Calculated properties

Cr2Y2O7 in I41/a | r2SCAN+U, with HSE06's ε∞ | ε(0) 43.3
MoCa3O6 in P21/c | DFT (r2SCAN) | theoretical Kane energy at the minimum direct band gap 0.20 eV
AgLa2CsS4 in Cmcm, (130) face | r2SCAN+rVV10 | IP 4.68 eV
Sc3AlO6 in R-3, temperature: 300 | Boltzmann equation in PET-MAD, on a structure that the potential relaxed and DFT didn't | isotropic average of the lattice thermal conductivity κl at 300 K from MLP-based BTE calculations 16.02 W m⁻¹ K⁻¹ | κL along the highest-κL direction (BTE, MLIP, 300 K) 16.65 W m⁻¹ K⁻¹ | Boltzmann-transport lattice thermal conductivity κl along the poorest-conducting direction at 300 K from a machine-learned force field 14.77 W m⁻¹ K⁻¹ | max-to-min anisotropy ratio of the phonon thermal conductivity at 300 K from BTE calculations with a machine-learned force field 1.13 | isotropic average of κl at 300 K in the absence of isotopic disorder (MLFF-based Boltzmann transport calculation) 16.03 W m⁻¹ K⁻¹ | average phonon linewidth as a percentage of frequency at 300 K from a BTE calculation with a machine learning potential (MLP) 1.17 %
Cr2Nb2C3 in C2/m, (201) face, without spin polarization | DFT-PBEsol | workfunction 4.02 eV
Y4Te3Se2S2 in C2/m | hybrid DFT (HSE06) | theoretical band gap 2.08 eV
Cs2BaTe2O6 in R-3m | DFT (r2SCAN) (remark: without LO-TO splitting) | ω_max(Γ) 759 1/cm
stannite InZn2CuSe4 | DFT (r2SCAN) | volume 23.6 Å³/atom
double perovskite Sc2MnNiO6, temperature: 300, mass of: Sc, mass: 88.9 | Boltzmann equation in r2SCAN+U, with Sc's mass set to 88.9 | average phonon linewidth-to-frequency ratio at 300 K from the r2SCAN+U Boltzmann transport equation with the mass of one element modified 2.76 % | coherence fraction κC/κL at 300 K (r2SCAN+U, BTE, one element's mass changed) 13.67 % | τ_4ph⁻¹/τ_tot⁻¹ of heat-carrying modes (300 K, BTE, r²SCAN+U, modified mass for one element) 14.9 % | mean free path above which phonons carry half of the heat at 300 K (Boltzmann transport equation, r²SCAN+U, altered mass for one element) 24.2 nm
Ta2RuO7F in Cmmm | DFT (r2SCAN) | volume 11.7 Å³/atom
Al2Zn4Sr3 in C2/m | DFT (r2SCAN) | net transport spin polarization along the majority-spin direction 0.00 % | ωp,min over all directions 2.52 eV | largest principal value of the plasma frequency tensor 4.14 eV | resistivity–MFP product 22.1 10⁻¹⁶ Ω m² | ρλ along the best axis 15.1 10⁻¹⁶ Ω m² | ρ × λ (worst-case axis) 32.7 10⁻¹⁶ Ω m²
PbLa3O in Pm-3m | DFT (r2SCAN) | theoretical density 8.10 g/cm³ | formation energy with respect to competing phases 13 meV atom⁻¹ | energy of cohesion 5.11 eV per atom | DOS at EF 0.92 per eV per atom
KSbS2 in C2/c | HSE06 with spin-orbit coupling | minimum direct gap minus fundamental gap from HSE06 with spin-orbit coupling 0.00 eV | decrease in the HSE06 bandgap on including SOC 0.07 eV
Zn4OS3 in P-43m | hybrid DFT (HSE06) | κ_lat (a axis, 300 K, HSE06 BTE) 21.12 W m⁻¹ K⁻¹ | bb component of the lattice thermal conductivity tensor at 300 K (BTE with HSE06 force constants) 21.12 W m⁻¹ K⁻¹ | phonon thermal conductivity along c at 300 K from Boltzmann transport calculations with the HSE06 hybrid functional 21.12 W m⁻¹ K⁻¹ | phonon mean free path at 50% cumulative lattice thermal conductivity at 300 K (BTE, HSE06) 231.4 nm | average isotopically pure lattice thermal conductivity at 300 K (BTE, HSE06) 21.99 W m⁻¹ K⁻¹ | 4-phonon scattering normalised by total scattering for heat-transporting modes at 300 K (phonon Boltzmann equation, HSE06 hybrid DFT) 15.6 %
MgTeO4 in P21/c, (011) face | DFT (r2SCAN) | surface energy γ 1.08 J/m²
BeAl2O4 in Pnma | r2SCAN, at 300 K with vibrations | r2SCAN volume at 300 K including vibrational effects 8.23 Å³/atom; vs expt.: volume = 8.16 Å³/atom (diffraction)
TlDyTe2 in R-3m | DFT (r2SCAN) | volume 34.8 Å³/atom
AlIn2As3 in I-4m2 | hybrid DFT (HSE06) | theoretical Eg (direct) 1.13 eV | theoretical SOC-corrected band gap 1.01 eV
BiPd2Ba in Pmmn | r2SCAN+rVV10 | theoretical density 8.84 g/cm³ | formation energy with respect to competing phases 19 meV atom⁻¹ | energy of cohesion 4.08 eV per atom | DOS at EF 0.45 per eV per atom
RhNiLiF6 in P42nm | r2SCAN+U | formation energy per atom -2.31 eV per atom
Hf5Sb4 in P63/mcm | DFT (r2SCAN) | theoretical density 11.78 g/cm³ | formation energy with respect to competing phases 92 meV atom⁻¹ | energy of cohesion 5.17 eV per atom | DOS at EF 0.68 per eV per atom
InNa3O3 in P-1 | phonons at Γ and the response to a field (r2SCAN) | static dielectric constant εs (AMSET input) 7.6 | effective polar optical phonon energy 45 meV
Al2Mg2SrN4 in Cm | r2SCANh | theoretical Eg (direct) 3.94 eV | theoretical SOC-corrected band gap 3.80 eV | theoretical density 3.71 g/cm³ | formation energy with respect to competing phases 15 meV atom⁻¹
ScP5O14 in Pnma | DFT (r2SCAN) | net spin moment 0.00 Bohr magnetons per atom